Within GW (G0W0@r2SCAN), CaIrO3-type magnesium metagermanate (start: r²SCAN) is found to have a theoretical band gap E_g of 5.57 eV. Experiment gives MgGeO3 (Pbca) an optical gap of 5.68 eV (polycrystal, 295 K, diffuse reflectance).
Ag4Al3 intermetallic (#71) was studied in r²SCAN, where its theoretical band gap E_g equals 0.00 eV.
Within MS2, Mg2Ag5Sn intermetallic (#55) is found to have a theoretical band gap E_g of 0.00 eV.
Within G0W0 with spin-orbit coupling, ordered In0.5GaAl0.5O3 (#15) is found to have a theoretical band gap E_g of 4.58 eV.
Within r²SCAN, CdSr2TeO6 (#14) is found to have a theoretical band gap E_g of 2.56 eV. Experiment gives it a band gap of 3.8 eV (powder, diffuse reflectance).
Within HSE06, SnBiSe2Br (#62) is found to have a theoretical band gap E_g of 1.37 eV.
ordered Ca2Hf0.5Ti0.5O4 (#58) was studied in HSE06, where its theoretical band gap E_g equals 4.67 eV.
Y2AuTe (Cmcm) was studied in HSE06, where its theoretical band gap E_g equals 0.00 eV.